Calculated properties

Calculations on SrGa2As2 in P2_1/c with revPBE+D3(BJ) yield a mean electron effective mass of 0.33 m_e.

With PBE, we obtain for ordered K0.5Li0.5TaO3 in C2 (remark: doubtful: it includes the strain energy of another functional's geometry) a formation energy of -2.61 eV/atom.

Calculations on In2SiF6 in Fm-3m with SCAN yield a volume of 16.8 Å³/atom.

With PBEsol, we obtain for CdInAlO4 in R3m (-1% strain applied along the [11-20] axis) a volume of 12.2 Å³/atom.

With MACE-MPA-0 (machine-learned potential), we obtain for Ba3ZrHf2O9 in Cmmm a shear modulus (Hill average) of 92.86 GPa and a Young's modulus (Hill average) of 232.5 GPa.

Calculations on Ni2AsBr in P-6m2 with SevenNet-0 (machine-learned potential) (remark: doubtful: it relaxed to a cell whose proportions differ from the given one's by over 8%) yield a formation energy of -0.13 eV/atom.

With PET-OMat-S (machine-learned potential), we obtain for Fe3PtNi3 in R3m (ε_biax = -2.4% in the (0001) plane) an energy relative to the unstrained cell of 8.659 meV/atom and a mean in-plane stress, positive in tension of -7.534 GPa.

Calculations on a sheet of SnO with r2SCAN+D3(BJ) yield an ionization energy of 5.81 eV.

With PBEsol, we obtain for wurtzite ZnTe in P6_3mc (-2% strain applied along the [0001] axis) an energy relative to the unstrained cell of 3.605 meV/atom.

Calculations on a sheet of ordered Sn0.5Ge0.5Se0.5Te0.5 (ε_xx = +3%, other strain components zero, x ∥ shortest lattice vector) with GLLB-SC yield a computed band gap of 1.43 eV.

Calculations on Ge5HfN8 in Pm with mBJ yield a mean electron effective mass of 0.32 m_e.

Experiment gives Al (Fm-3m) a volume of 16.41 Å³/atom (diffraction). With PBEsol, we obtain for Al in Fm-3m a volume of 16.2 Å³/atom.

With r2SCAN, we obtain for ordered Mg0.5Cd0.5Sn0.5Ge0.5O3 in R3 (ε_biax = -1.5% in the (0001) plane) a hole mass (harmonic mean over directions) of 1.829 m_e, an energy relative to the unstrained cell of 6.501 meV/atom and a mean in-plane stress, positive in tension of -6.127 GPa.

Experimentally, unstrained RuAsP (loellingite, Pnnm) has a density of 7.41 g/cm³ (298 K). With PBE, we obtain for RuAsP in Pmn2_1 (-2.25% strain applied along the [001] axis) a lattice constant a of 2.955 Å, a lattice constant b of 5.365 Å, a lattice constant c of 5.947 Å, a density of 7.292 g/cm³, a mean distance to the nearest neighbour of 2.337 Å and a shortest distance from Ru to its first shell of neighbours of 2.316 Å.

With PBEsol, we obtain for Li2Mg4CoAu in R-3m (+1.2% uniaxial strain along [0001]) a lattice constant a of 4.506 Å, a lattice constant c of 22.48 Å, a density of 4.625 g/cm³, a mean distance to the nearest neighbour of 2.723 Å, a shortest distance from Li to its first shell of neighbours of 2.723 Å and a longest distance from Li to its first shell of neighbours of 3.216 Å.

With PBE, we obtain for alpha-Li2O (ε_biax = -0.8% in the (111) plane) a computed smallest direct gap of 5.294 eV.

Experimentally, unstrained LaCrGe3 (P63/mmc) has a volume of 19.20 Å³/atom (295 K, diffraction). Calculations on LaCrGe3 in P6_3/mmc (+1.5% strain applied along the [11-20] axis) with PBE yield a volume of 19.4 Å³/atom.

With PET-MAD-S 1.6 (machine-learned potential), we obtain for PdSe in P63/mmc a formation energy of -0.30 eV/atom.

Calculations on PbSiAs2 in R3m with SevenNet-l3i5 (machine-learned potential) (remark: doubtful: it includes the strain energy of another functional's geometry) yield a formation energy of 0.03 eV/atom.

With PBEsol+D3(BJ), we obtain for LaB6 in Pm-3m a density of states within about 0.2 eV of the Fermi level of 0.123 states/eV per atom.

Calculations on NiAuPd2In2 in P3m1 (at the lattice parameters of NiAuCu2In2) with PBEsol yield a density of states within about 0.2 eV of the Fermi level of 0.407 states/eV per atom.

Calculations on CrTiSiN in R3m with MACE-MPA-0 (machine-learned potential) yield a formation energy of -0.72 eV/atom.

With GFN1-xTB (tight binding), we obtain for Ga3PAs2 in Pmm2 an energy relative to the Pmn21 order of -3.031 meV/atom.

With PBEsol, we obtain for InGaAlAs3 in P3m1 a computed band gap of 0.16 eV.